DFT results

[HSE06+D3] rhombohedral arsenious oxide (As2O3) in R3m, No. 160: cell volume per atom = 18.5 Å³ per atom; vs measured: As2O3 (P21/c): volume 15.41 Å³/atom (diffraction)
[HSE06] rhombohedral LaPtAl4Ge2 in R-3m, No. 166: cell volume per atom = 20.4 Å³ per atom